Computed values

crystal  symmetry  functional  formation enthalpy [eV/atom]  expt.
Sc2HgMgS4Cl2  C2/m  HSEsol  -1.71  -
AuNb2TaC2S  P3m1  DFT-r2SCAN  -0.67  -
Ta3Lu6C8  P-31m  DFT-r2SCAN  -0.61  -
HfAl2SiSe4  P-3m1  DFT-HSE06  -1.01  -
Al6Ru  Cmcm  DFT-r2SCAN  -0.35  -
LaTi3NbN5  Pmm2  DFT-r2SCAN  -1.69  -
Co5Th5Y3Si9  Amm2  DFT-r2SCAN  -0.62  -
cubic perovskite NbSrO3  Pm-3m  DFT-r2SCAN  -3.09  -
Ge2As2Te5  P-3m1  r2SCAN+D4  0.00  -
Ti4SiN2  Cmcm  DFT-r2SCAN  -1.44  -
Rb2Ba5Hf2O8  I4mm  r2SCAN+rVV10  -2.81  -
CdF2·2H2O  C2221  r2SCAN+rVV10  -1.53  -
WNa2O4  Cmcm  DFT-r2SCAN  -2.29  WNa2O4 (Fd-3m): formation enthalpy -1542 kJ/mol (298 K, Kubaschewski's thermochemical tables)
KTi8Al2Bi2N3  P4/mmm  DFT-r2SCAN  -0.95  -
TaFeO4  P2/c  DFT-HSE06  -2.46  -
Th3C4As  I222  r2SCAN+rVV10  -0.58  -
Na2Si6O13  C2/c  DFT-r2SCAN  -2.89  -
Rh2AgSe4  C2/m  r2SCAN+rVV10  -0.43  -
Sr2PbO4  Pbam  DFT-r2SCAN  -2.27  formation enthalpy -1565 kJ/mol (powder, 298.15 K, isoperibol solution calorimetry in 6M HCl)
Sr3Cl2F4  I4/mmm  r2SCAN+rVV10  -3.88  -
SnNi2Hf2Ge  P-4m2  r2SCAN+rVV10  -0.73  -
Ga2PtCa6  P-62m  DFT-r2SCAN  -0.50  -
BeSiP2  R32  DFT-HSE06  -0.21  -
Th3As5S  Pmmn  DFT-r2SCAN  -1.33  -
CrNiY2O6  P21/c  r2SCAN+U  -2.88  -
Cu2GaAlTe4  I-4  DFT-HSE06  -0.47  -
Ta3LuO9  P21/m  r2SCANh  -3.30  -
Ac11RaSb4Te8  P4/mmm  r2SCAN+rVV10  -1.72  -
Be10MgC4N2  P-4m2  DFT-r2SCAN  -0.53  -
Ta6Li5Se12  Pnnm  DFT-r2SCAN  -1.14  -
RhGeTe  P21/c  r2SCAN+rVV10  -0.53  -
ZnHgGe2P4  I-4  r2SCAN+rVV10  -0.13  -